tungsten iridium germanide WIrGe [F-43m, no. 216]; PBEsol; computed electronic band gap 0.0 eV
intermetallic VCo₂ [Immm, no. 71], on the lattice of WCo2; PBEsol; avg. NN distance r_NN 2.527 Å; mean distance d_avg of the 12 nearest atoms from the V site 2.564 Å
GaAl₂PAs₂ [I-4m2, no. 119]; LDA; Debye characteristic temperature from elastic data 400.4 K; orientationally averaged effective hole mass (harmonic average) 0.228 m_0
intermetallic ScAgGa [P-6m2, no. 187], +1.5% uniaxial strain along [1-100]; r2SCAN; frequency of the lowest Γ-point optical mode (negative values denote imaginary frequencies) 95.54 cm⁻¹
lithium beryllium arsenide LiBeAs [P4/nmm, no. 129], +3% biaxial strain in the (100) plane; PET-OMat-S (machine-learned potential); cell volume per atom 15 Å3/atom; vs expt.: unstrained LiBeAs (P4/nmm): volume 14.57 Å³/atom (diffraction)
LaAuCu2 [R3m]; r2SCAN; computed electronic band gap 0.0 eV
SiC [Imm2], at 8 GPa; GFN1-xTB (tight binding) (remark: without LO-TO splitting); highest optical phonon frequency at Γ 882 cm⁻¹; vs expt.: SiC (3-layer polytype, F-43m) at ambient pressure: highest zone-centre phonon 795 cm⁻¹ (Raman)
HfZr2Ru3 [P4/mmm]; r2SCAN; bulk resistivity at room temperature 6 μΩ cm